First-principles data

Measurements on TiS3 (P21/m) find a volume of 18.12 Å³/atom (293 K, diffraction). Within r2SCAN+D4, monoclinic TiS₃ in P2₁/m is found to have a volume of 18.7 Å3/atom. Within Boltzmann equation in r2SCAN+rVV10, rhombohedral ZnInPS in R3m is found to have a Wigner coherence term as a fraction of the total lattice thermal conductivity at 300 K (r2SCAN, Boltzmann transport) of 0.48 %, a κ_ph anisotropy ratio (max/min, 300 K, r2SCAN-BTE) of 1.16, a r2SCAN BTE phonon thermal conductivity κ_ph in the direction of poorest heat conduction at 300 K of 14.68 W/m-K, an average frequency-normalised phonon linewidth at 300 K (Boltzmann transport, r2SCAN) of 1.93 % and a r2SCAN BTE lattice thermal conductivity at 300 K, averaged over x, y and z of 15.47 W/m-K.